First-principles data

Ag$_{2}$O$_{3}$ [Fdd2] by AK13 -> calculated minimum direct band gap 0.977 eV
Sr$_{2}$GaNbO$_{6}$ [I4/m] by MS1 -> calculated minimum direct band gap 3.820 eV; vs experiment: band gap = 3.8 eV (powder, diffuse reflectance)
B$_{2}$NP [Pmn2$_{1}$], -0.75% uniaxial strain along [010] by r²SCAN -> calculated minimum direct band gap 0.997 eV
Sn5Se4Te [R-3m], on the lattice of Pb5Se4Te by mTASK -> calculated minimum direct band gap 0.489 eV; vs experiment: unstrained SnSe0.8Te0.2 (alloy, Pnma): optical gap = 0.6 eV (298 K, Te content approximately 20%, near solubility limit)
NaIF [I4/mmm] by DD-RSH-CAM -> calculated minimum direct band gap 3.116 eV
As$_{2}$OS$_{2}$ [Cmc2$_{1}$] by HISS -> calculated minimum direct band gap 2.270 eV
Sc$_{4}$Se$_{3}$Te$_{3}$ [Cm] by HSE06+D3 -> calculated minimum direct band gap 1.073 eV
Sc$_{2}$ZnO$_{4}$ [R3m], at 8 GPa by HSE -> calculated minimum direct band gap 4.914 eV
Mg$_{5}$SSe$_{4}$ [I4/mmm], -0.75% biaxial strain in the (001) plane by CAM-B3LYP (remark: doubtful: the k-mesh, or the interpolation on it, may be too coarse) -> calculated minimum direct band gap 6.516 eV
RbRhTe$_{2}$ [R-3m], on the lattice of KRhTe2 by HSE -> calculated minimum direct band gap 1.264 eV
Zn$_{2}$PCl$_{2}$ [C2/m] by MS0 (remark: doubtful: the cell isn't fully relaxed) -> calculated minimum direct band gap 3.189 eV
InAlN$_{2}$ [R-3m], at 12 GPa by HSE -> calculated minimum direct band gap 3.960 eV; vs experiment: Al0.5In0.5N (alloy, wurtzite, P63mc): optical gap = 2.56 eV (film, sputtered on sapphire, degenerate n-type 10^20-10^21 cm-3, Burstein-Moss shifted)
defect chalcopyrite CdAl$_{2}$Se$_{4}$ [I-4] by HSE -> calculated minimum direct band gap 3.090 eV; vs experiment: band gap = 3.07 eV (single crystal, 85 K, transmittance and reflectance)
RbK2LuBr6 [R3] by B1WC -> calculated minimum direct band gap 5.837 eV
Be$_{4}$Se$_{3}$O [P-43m], on the lattice of Be4S3O by rMGGAC -> calculated minimum direct band gap 2.365 eV
Mg$_{2}$In$_{3}$AlO$_{8}$ [R-3m], on the lattice of Cd2In3AlO8 by HSE -> calculated minimum direct band gap 3.285 eV
Mg$_{2}$CdZnTe$_{4}$ [Amm2] by GGA-PBEsol -> calculated minimum direct band gap 1.353 eV
Cd$_{3}$ZnTe$_{4}$ [Amm2], -3% uniaxial strain along [100] by HSE -> calculated minimum direct band gap 1.442 eV, strain energy 4.460 meV/atom, uniaxial stress σ (positive in tension) -1.419 GPa
ZnN6 [P21/c], +2% biaxial strain in the (001) plane by rVV10 -> calculated minimum direct band gap 3.605 eV
GeS$_{2}$ [P2$_{1}$/c], on the lattice of SiS2 by DFT-LDA -> calculated minimum direct band gap 2.033 eV
orthorhombic WSnO$_{4}$ by HSE (remark: doubtful: two programs disagree under PBEsol) -> calculated minimum direct band gap 2.409 eV; vs experiment: WSnO4 (β (cubic), P213): band gap = 2.7 eV (direct, approximate)
delafossite AgAlO$_{2}$ [R-3m], at 6 GPa by HSE12 -> calculated minimum direct band gap 4.534 eV
MgZn$_{2}$P$_{2}$ [P-3m1] by MS2 -> calculated minimum direct band gap 1.625 eV
vacancy-ordered double perovskite Cs2TeCl6 [Fm-3m] by GGA-PBEsol -> calculated minimum direct band gap 2.786 eV
KAgGa$_{2}$S$_{4}$ [I-42m] by PBE0 -> calculated minimum direct band gap 2.828 eV
Cs$_{2}$OsO$_{2}$F$_{4}$ [C2/m], +2.4% uniaxial strain along [001], other dimensions held by DD-r2SCANH -> calculated minimum direct band gap 5.689 eV
AuBiOTe [Cmme], at 4.5 GPa by HSE -> calculated minimum direct band gap 0.432 eV
GeGa$_{2}$O$_{4}$ [Ama2] by HSE -> calculated minimum direct band gap 4.733 eV
GeSi$_{3}$ [P-4m2], at 1.5 GPa by GW (G0W0@PBE) -> calculated minimum direct band gap 1.085 eV
BaZrO3 [Imma], on the lattice of SrZrO3 by optPBE-vdW -> calculated minimum direct band gap 3.488 eV; vs experiment: unstrained BaZrO3 (cubic perovskite, Pm-3m): smallest direct gap = 4.86 eV (UV-visible transmittance)
BeHF [I212121], -3% biaxial strain in the (100) plane by HSE -> calculated minimum direct band gap 8.151 eV
TiRhCuSn [F-43m] by GGA-PBEsol (remark: doubtful: the gap is so narrow that the bands may be crossed or inverted) -> calculated minimum direct band gap 1.006 eV